Q: What does PBE give for BaSrMn₂O₆ in No. 187 (AFM, alternating (0001) planes)?
A: The atomic volume is 13.5 Å3/atom.

Task: estimate the PBEsol result for CsCl-type TiZn.
Answer: atomic volume 14.9 Å3/atom

Task: estimate the PET-OMat-S+D3(BJ) (machine-learned potential) result for InGaSeS in No. 156.
Answer: atomic volume 25.4 Å3/atom

Task: estimate the PET-MAD-S 1.6 (machine-learned potential) result for rock-salt LaAs.
Answer: atomic volume 29.1 Å3/atom
Experimentally, it has a volume of 28.72 Å³/atom (diffraction).

Task: estimate the PET-MAD-S 1.6 (machine-learned potential) result for Ga₄ISe₂S in No. 8.
Answer: atomic volume 27.2 Å3/atom

Task: estimate the PBE result for LuN in Fm-3m.
Answer: atomic volume 13.5 Å3/atom
As measured, it has a volume of 13.53 Å³/atom (diffraction).

Task: estimate the SevenNet-0 (machine-learned potential) result for Zr₄RuPt₃Si₄ in No. 6 ([010] axis strained uniaxially by +3%).
Answer: atomic volume 16.7 Å3/atom

Q: What does PBEsol+D3(BJ) give for rutile GeO₂ (external pressure of 3 GPa)?
A: The atomic volume is 9.3 Å3/atom.
Experiment gives GeO2 (P42/mnm) at ambient pressure a volume of 9.26 Å³/atom (diffraction).

Task: estimate the PET-OMat-S+D3(BJ) (machine-learned potential) result for SnS₂ in No. 227 ([111] axis strained uniaxially by -0.8%).
Answer: atomic volume 22.9 Å3/atom

Q: What does MACE-MPA-0 (machine-learned potential) give for Sr₂HfRuO₆ in No. 12 ((100) plane strained biaxially by -0.5%)?
A: The atomic volume is 13.2 Å3/atom.

Q: What does PBEsol give for KNO₂ in No. 8?
A: The atomic volume is 18.4 Å3/atom.
In the lab, KNO2 (Cm) shows a volume of 18.41 Å³/atom (diffraction).

Task: estimate the optB88-vdW result for LuAlHfO5 in Amm2 (at 4 GPa).
Answer: atomic volume 13.0 Å3/atom

Q: What does SevenNet-0 (machine-learned potential) give for ZrTi₂SnO₈ in No. 44?
A: The atomic volume is 11.9 Å3/atom.

Q: What does SevenNet-l3i5 (machine-learned potential) give for CuPtSb in F-43m?
A: The atomic volume is 19.0 Å3/atom.

Task: estimate the PET-OMat-S (machine-learned potential) result for Cd₂SeTe in No. 166.
Answer: atomic volume 26.3 Å3/atom

Q: What does SevenNet-l3i5 (machine-learned potential) give for PdSe in F-43m?
A: The atomic volume is 22.8 Å3/atom.
Experiment gives PdSe (P42/mbc) a volume of 19.50 Å³/atom (153 K, diffraction).

Q: What does PBEsol give for V₃Mn₃Sn₂ in No. 6?
A: The atomic volume is 14.0 Å3/atom.

Task: estimate the AM05 result for Sr2HfSnO6 in C2/m (+1% biaxial strain in the (001) plane).
Answer: atomic volume 13.6 Å3/atom

Task: estimate the PBEsol result for Nb2C in P-3m1 (-0.5% biaxial strain in the (0001) plane).
Answer: atomic volume 13.7 Å3/atom

Q: What does GFN1-xTB (tight binding) give for 15R-SiC ((0001) plane strained biaxially by +0.75%)?
A: The atomic volume is 11.4 Å3/atom.
When unstrained SiC (P3m1) is measured, the volume is 10.34 Å³/atom (diffraction).

Task: estimate the PBEsol result for LuBiAl₂O₆ in No. 123.
Answer: atomic volume 10.2 Å3/atom

Task: estimate the PBEsol result for Mn₂Ni₄ZnGe in No. 12 ([001] axis strained uniaxially by +2.4%).
Answer: atomic volume 11.6 Å3/atom

Q: What does EAM (force field) give for CoNi3Al4 in R-3m (+1.5% biaxial strain in the (0001) plane)?
A: The atomic volume is 11.7 Å3/atom.

Task: estimate the r2SCAN result for Mg₃ZnS₃Se in No. 6.
Answer: atomic volume 22.7 Å3/atom